DFT-r2SCAN gives monoclinic Cl₂F₂RbSb (#11) an E_f of -2.10 eV/atom.

r²SCAN+rVV10 gives hexagonal ILa₂Ru₂ (#194) (remark: the magnetic order is undecided) a magnetic moment of 0.25 Bohr magnetons per atom.

r²SCAN+rVV10 gives tetragonal Nb₅TaTe₄ (#123) an E_f of -0.40 eV/atom.

DFT-r2SCAN gives cubic DyInPd₂ (#225) (remark: 4f moments left out) a magnetic moment of 0.00 Bohr magnetons per atom.

DFT (LDA) predicts that rhombohedral Cl₃CsGe (#160) has a 1/α at 30.4 nm (TDDFT) of 171.7 nm, a 1/α at 58.4 nm (TDDFT) of 15.0 nm, a TD-DFT reflectivity R at λ = 30.4 nm of 0.30 %, a TD-DFT reflectivity R at λ = 58.4 nm of 6.5 % and a ratio of the absorption depth at 30.4 nm to that at 58.4 nm of 11.5.

DFT-HSE06 predicts that cubic AlInO₂ (#198) has a computed direct band gap of 2.88 eV, a crystallographic density D_x of 4.45 g/cm^3 and a formation energy ΔE_cp relative to the most competing phases of 223 meV atom⁻¹.

In experiments on ClNSr2 (R-3m), the volume is 22.81 Å³/atom (diffraction). DFT-r2SCAN gives rhombohedral ClNSr₂ (#166) a cell volume per atom of 23.0 Å^3/atom.

DFT-HSE06 gives KInZrBr6 (R3) a computed band gap E_g of 3.09 eV.

r²SCAN, averaged at 300 K gives cubic AgAsCl₆Rb₂ (#225) a direction-averaged hole mass of 0.449 m₀.

GW (G0W0 from r²SCAN) gives rhombohedral Br₃InMg (#160) a computed band gap E_g of 5.07 eV.

DFT-r2SCAN gives orthorhombic K₂O₃Ti (#63) a cell volume per atom of 15.8 Å^3/atom.

DFT-r2SCAN predicts that orthorhombic Li₂SiSr (#59) has a magnetic moment of 0.00 Bohr magnetons per atom.